DFT results

Within r²SCAN, K2TlSbI6 (space group R3) is found to have a ΔH_f of -0.97 eV per atom.
Within r²SCAN, MgMnGe (space group F-43m) is found to have a mean atomic volume of 19.8 Å3/atom. In the lab, MgMnGe (P4/nmm) shows a volume of 17.21 Å³/atom (diffraction).